Li4MnNiGe2S8 [Amm2] by PBEsol+DMFT → largest lasting moment of a d shell in the paramagnet 4.505 μB, largest instantaneous moment of a d shell 4.550 μB
rhombohedral HgRb2Cs2Sb2 [R-3m, rhombohedral], biaxially strained by -2% in the (0001) plane by PBEsol+D3 → electron effective mass 0.28 electron masses
rhombohedral Zn3Hg2SSe4 [R3m, rhombohedral] by MACE-MPA-0 (machine-learned potential) → bulk modulus 51 GPa
orthorhombic Ni5CoSi6 [Pmm2, orthorhombic] by PBEsol → formation energy -0.6 eV per atom
orthorhombic GaInAg2Sr12 [Cmmm, orthorhombic] by MACE-MPA-0 (machine-learned potential) → shear modulus (Hill average) 10.56 GPa, Young's modulus (Hill average) 26.60 GPa, Poisson's ratio (Hill average) 0.260, longitudinal speed of sound in a polycrystal 3.035 km/s, transverse speed of sound in a polycrystal 1.729 km/s, elastic Debye temperature 163.8 K
trigonal Pt2V2Se5Te3 [P3m1, trigonal] by PBEsol+DMFT → largest lasting moment of a d shell in the paramagnet 1.748 μB, largest instantaneous moment of a d shell 2.303 μB, mass enhancement of the quasiparticles 2.654
trigonal In3Ni4Y2 [P-3m1, trigonal] by vdW-DF3-opt1 → volume 17 Å³ per atom
trigonal GaInMn2La6S14 [P3, trigonal], ferromagnetic (0001) planes stacked antiferromagnetically by HSE06 → volume 23 Å³ per atom
Ti3TaAl2C2 [P-3m1] by r2SCAN → density of states within about 0.4 eV of the Fermi level 0.327 states/eV per atom
AgTlGeF6 [F-43m] by r2SCAN+rVV10 → volume 17 Å³ per atom
BaV2HfO6 [P4/mmm] by HSE06 → largest spin moment on one atom 1.813 μB
rhombohedral GaInLi2Y4 [R-3m, rhombohedral] by r2SCAN → volume 25 Å³ per atom
tetragonal SnNi5P [P4/mmm, tetragonal] by PBEsol → density of states within about 0.2 eV of the Fermi level 0.592 states/eV per atom, shear modulus (Hill average) 68.75 GPa, Young's modulus (Hill average) 185.0 GPa, elastic constant C11 285.2 GPa, elastic constant C12 161.1 GPa, elastic constant C13 152.9 GPa
tetragonal cadmium aluminate [P-42m, tetragonal], at the lattice parameters of CdGa2O4 by PBEsol → shear modulus (Hill average) 41.76 GPa, Young's modulus (Hill average) 107.6 GPa, elastic constant C11 117.6 GPa, elastic constant C12 81.04 GPa, elastic constant C13 56.14 GPa
orthorhombic Mn4Sc2SiGeC2 [Amm2, orthorhombic] by PBEsol → formation energy -0.5 eV per atom
AlRu7 [Fm-3m] by PBEsol → density of states within about 0.2 eV of the Fermi level 1.138 states/eV per atom
tetragonal HgZrMg [P4/nmm, tetragonal] by BEEF-vdW → bulk modulus 61 GPa
NbTaGe [P4/nmm] by r2SCAN → reflectance at 589 nm 49.07 %, refractive index at 589 nm 3.926, refractive index at 193 nm 2.174, extinction coefficient at 193 nm 2.050
C5H5N3Te [P-1] by rVV10 → volume 12 Å³ per atom
triclinic C2Cl16Si6 [P-1, triclinic], at 3 GPa by r2SCAN+D3(BJ) → longest distance from Cl to its first shell of neighbours 2.024 Å, change in volume -13.60 %
cubic ordered Hf0.5Zr0.5Fe2 [F-43m, cubic] by r2SCAN+rVV10 → density of states within about 0.2 eV of the Fermi level 0.530 states/eV per atom, spin polarisation near the Fermi level 3.63 %, largest spin moment on one atom 2.453 μB, orbital moment of the most magnetic element 0.047 μB
rhombohedral Al2W5C3 [R-3m, rhombohedral] by SG4 → density of states within about 0.2 eV of the Fermi level 0.627 states/eV per atom
rhombohedral HfSc2SrO6 [R-3, rhombohedral] by LAK (remark: doubtful) → electron effective mass 1.56 electron masses
trigonal Ti2TaBa3O9 [P-3m1, trigonal] by MACE-MPA-0 (machine-learned potential) → shear modulus (Hill average) 90.57 GPa, Young's modulus (Hill average) 227.8 GPa, elastic constant C11 282.9 GPa, elastic constant C12 97.68 GPa, elastic constant C13 88.25 GPa, elastic constant C33 293.6 GPa
triclinic Fe3As2O8 [P-1, triclinic], biaxially strained by +1% in the (001) plane by HSE06 → volume 13 Å³ per atom
tetragonal Sn4LiKI10 [I422, tetragonal] by PBEsol → formation energy -0.9 eV per atom
monoclinic ZnCdMg2S4 [Cm, monoclinic], at 1.5 GPa by HSE06 → calculated band gap 3.3 eV
tetragonal Cd2GeS4 [I-42m, tetragonal] by vdW-DF-cx (remark: doubtful: it includes the strain energy of another functional's geometry) → formation energy -0.6 eV per atom
tetragonal Cr4W4Ta [I4/mmm, tetragonal] by SevenNet-0 (machine-learned potential) → shear modulus (Hill average) 38.68 GPa, Young's modulus (Hill average) 110.7 GPa, elastic constant C11 301.7 GPa, elastic constant C12 251.3 GPa, elastic constant C13 245.4 GPa, elastic constant C33 344.1 GPa
monoclinic NbSc2LiO6 [P21/c, monoclinic] by PBEsol → shear modulus (Hill average) 60.41 GPa, Young's modulus (Hill average) 153.4 GPa, Poisson's ratio (Hill average) 0.270, longitudinal speed of sound in a polycrystal 6.620 km/s, transverse speed of sound in a polycrystal 3.717 km/s
tetragonal Pt7MnSi2 [I4/mmm, tetragonal], uniaxial strain ε = -2% along [001] by r2SCAN → density of states within about 0.2 eV of the Fermi level 0.396 states/eV per atom, spin polarisation near the Fermi level -4.61 %, largest spin moment on one atom 4.087 μB
magnesium metagermanate ilmenite, uniaxial strain ε = -0.5% along [0001] by DD-r2SCANH → calculated smallest direct gap 7.635 eV; vs experimental value: unstrained MgGeO3 (Pbca): optical gap = 5.68 eV (polycrystal, 295 K, diffuse reflectance)